DFT (PBE) run on ordered NbAs0.5P0.5 [#7], -1.5% equibiaxial strain in (001) finished: mean atomic volume = 16.6 Å³ per atom
SevenNet-l3i5+D3(BJ) (machine-learned potential) run on LiPS3 [C2/m], +2% uniaxial strain along [010] finished: mean atomic volume = 19.7 Å³ per atom; vs experiment: unstrained LiPS3 (C2/m): volume = 20.67 Å³/atom (diffraction)
DFT (PBEsol) run on IrPt2NiSi4 [#6] finished: mean atomic volume = 14.0 Å³ per atom
PET-OMat-S (machine-learned potential) run on cubic gallium phosphide, uniaxial strain ε = -2% along [110] finished: mean atomic volume = 20.6 Å³ per atom; vs experiment: unstrained GaP (F-43m): volume = 20.24 Å³/atom (diffraction)
DFT (PBE) run on La2YTi3O9 [#164], under 2 GPa finished: mean atomic volume = 12.0 Å³ per atom
PET-OMat-S (machine-learned potential) run on TaWTi2Si4 [Pmm2], -1% biaxial strain in the (100) plane finished: mean atomic volume = 15.2 Å³ per atom
PET-OMat-S (machine-learned potential) run on ordered SrHf0.5Ti0.5O3 [#123], under 5 GPa finished: mean atomic volume = 12.8 Å³ per atom
r2SCAN meta-GGA run on ordered Hf0.5Zr0.5N [#5] finished: mean atomic volume = 11.8 Å³ per atom
SevenNet-0 (machine-learned potential) run on SnPb2SeTe2 [#164], uniaxial strain ε = -1.2% along [11-20] finished: mean atomic volume = 32.7 Å³ per atom
DFT-LDA run on NiPd [#221] (remark: doubtful) finished: mean atomic volume = 12.2 Å³ per atom
DFT (PBEsol) run on Ge2BiSb3Te8 [Cm] finished: mean atomic volume = 29.4 Å³ per atom
PET-MAD-S 1.6 (machine-learned potential) run on PbSnPF [#38], under 2 GPa finished: mean atomic volume = 22.3 Å³ per atom
DFT (PBE) run on ordered Mg0.2Cd0.8Te [#44] finished: mean atomic volume = 35.9 Å³ per atom
GFN1-xTB (tight binding) run on TiS (titanium monosulfide) [#187] finished: mean atomic volume = 15.7 Å³ per atom; vs experiment: TiS (R-3m): volume = 14.86 Å³/atom (diffraction)
PET-OMat-S (machine-learned potential) run on γ-magnesium hydride [#60], initially orthorhombic Pca2_1 finished: mean atomic volume = 10.0 Å³ per atom; vs experiment: MgH2 (P42/mnm): volume = 10.27 Å³/atom (diffraction)
PET-OMAD-S+D3(BJ) (machine-learned potential) run on ordered Ga0.75Al0.25N [#6], uniaxial strain ε = +2.4% along [010] finished: mean atomic volume = 11.1 Å³ per atom
SevenNet-l3i5 (machine-learned potential) run on SmCo2Al3 [#191] finished: mean atomic volume = 16.1 Å³ per atom
DFT (PBE) run on δ-V2O5 [C2/c] finished: mean atomic volume = 10.6 Å³ per atom; vs experiment: V2O5 (Pmmn): volume = 12.80 Å³/atom (292 K, diffraction)
GFN1-xTB (tight binding) run on GaAlP2 [P-4m2], -0.75% uniaxial strain along [100] finished: mean atomic volume = 21.8 Å³ per atom
DFT (PBE) run on Co3RuSiGe [#6] finished: mean atomic volume = 11.8 Å³ per atom
revPBE run on CdS (cadmium sulfide) [#194] finished: mean atomic volume = 21.7 Å³ per atom; vs experiment: CdS (F-43m): volume = 24.81 Å³/atom (diffraction)
PET-OMat-S (machine-learned potential) run on HfWN2 [#187], uniaxial strain ε = +1.5% along [1-100] finished: mean atomic volume = 11.2 Å³ per atom
PET-OMat-S (machine-learned potential) run on InGa4YN6 [#156], -1% equibiaxial strain in (0001) finished: mean atomic volume = 13.3 Å³ per atom
MACE-MPA-0 (machine-learned potential) run on LaPbAlTiO6 [#119] finished: mean atomic volume = 11.8 Å³ per atom